## MnHgTe2 in R3m, No. 160, (11-20)-oriented surface, film 4.5 angstroms in thickness
DFT (PBE) results
remark: not the ground state
magnetization M: 1.25 μ_B/atom

## CrNiTe2 in Imm2, No. 44
DFT (PBE) results
magnetization M: 0.77 μ_B/atom

## TiVO4 in P-421m, No. 113
r²SCAN+D3(BJ)-ATM results
magnetization M: 0.17 μ_B/atom

## TiIrBr6 in C2, No. 5
DFT-LDA results
magnetization M: 0.12 μ_B/atom

## Mn3Pd2Au in Cmmm, (010) surface, 12.0 Å film
DFT (PBEsol) results
magnetization M: 2.16 μ_B/atom

## B20 manganese silicide
DFT-LDA results
magnetization M: 0.51 μ_B/atom
experimental value: saturation moment per atom = 0.2 μB (cubic B20, single crystal, SQUID magnetometry)

## Heusler Co2MnGa, (110)-oriented surface, film 6.1 angstroms in thickness
DFT (PBE) results
magnetization M: 1.23 μ_B/atom

## fcc cobalt metal
DFT (PBEsol) results
magnetization M: 1.58 μ_B/atom
experimental value: saturation moment per atom = 1.7 μB (fcc, approximate value)

## Fe2AsI in P4mm, No. 99
PBE+D3(BJ) results
magnetization M: 1.15 μ_B/atom

## nickel dibromide in R-3m, No. 166, two-dimensional crystal, 3L
LDA (VWN) results
magnetization M: 0.67 μ_B/atom

## gamma-nickel, (001)-oriented surface, film 6.9 angstroms in thickness
WC results
magnetization M: 0.67 μ_B/atom

## MnPtS4 in P2/m, No. 10, two-dimensional crystal, 2L
DFT-LDA results
magnetization M: 0.49 μ_B/atom

## V2CO2 in I-4m2, No. 119, two-dimensional crystal, 3L
PBE+D3(BJ) results
magnetization M: 0.15 μ_B/atom

## FePdSn4 in I422, No. 97
DFT (PBE) results
magnetization M: 0.19 μ_B/atom

## chromium silicon tritelluride in R-3, No. 148, two-dimensional crystal, 2L
DFT-LDA results
magnetization M: 0.60 μ_B/atom

## TiAg3 in Pm-3m, No. 221
DFT-LDA results
magnetization M: 0.50 μ_B/atom

## AlCo in P-6m2, No. 187, (11-20)-oriented surface, film 6.8 angstroms in thickness
DFT (PBEsol) results
magnetization M: 0.34 μ_B/atom

## full-Heusler Co2ZrGa in Fm-3m, No. 225, (110)-oriented surface, film 6.3 angstroms in thickness
r2SCAN meta-GGA results
magnetization M: 0.33 μ_B/atom

## L10 NiFe, (110)-oriented surface, film 8.9 angstroms in thickness
vdW-DF2 results
magnetization M: 1.71 μ_B/atom

## β-FeB in Pnma
revPBE results
magnetization M: 0.58 μ_B/atom
experimental value: saturation moment per atom = 0.56 μB (extrapolated to 0 K)

## FeNiB2 in Amm2, (010) surface, 7.1 Å film
DFT (PBEsol) results
magnetization M: 0.28 μ_B/atom

## NaFeAs, (100) film, about 8 Å thick (on the ordered crystal's own axes)
DFT (PBE) results
magnetization M: 0.42 μ_B/atom

## CoFe in Cmmm, (100) surface, 8.4 Å film
PBE+rVV10L results
magnetization M: 2.21 μ_B/atom

## iron palladium in R-3m, No. 166, (11-20)-oriented surface, film 9.3 angstroms in thickness
DFT (PBEsol) results
magnetization M: 1.63 μ_B/atom

## vanadium(IV) oxide, (100)-cut slab, ca. 11 Å thick, outermost oxygen exchanged for selenium
DFT (PBEsol) results
magnetization M: 0.34 μ_B/atom

## CoCu in P4/mmm
revTPSS results
magnetization M: 0.87 μ_B/atom

## Nb2ZrTiO8 in I4/mmm, No. 139
DFT (PBEsol) results
magnetization M: 0.03 μ_B/atom

## manganese aluminum germanide, (100)-cut slab, ca. 8 Å thick, outermost manganese exchanged for chromium
r2SCAN meta-GGA results
magnetization M: 0.89 μ_B/atom

## LaCrGe3 in P63/mmc, No. 194
DFT (PBEsol) results
magnetization M: 0.25 μ_B/atom
experimental value: saturation moment per atom = 0.25 μB (hexagonal)

## CrTe in Fm-3m, (001) surface, 17.2 Å film
BLYP results
magnetization M: 2.00 μ_B/atom

## MnIrGe2 in P6/mmm, No. 191
RPBE results
magnetization M: 0.44 μ_B/atom

## Fe3Pt, (111) film, about 9 Å thick
PW91 results
magnetization M: 2.20 μ_B/atom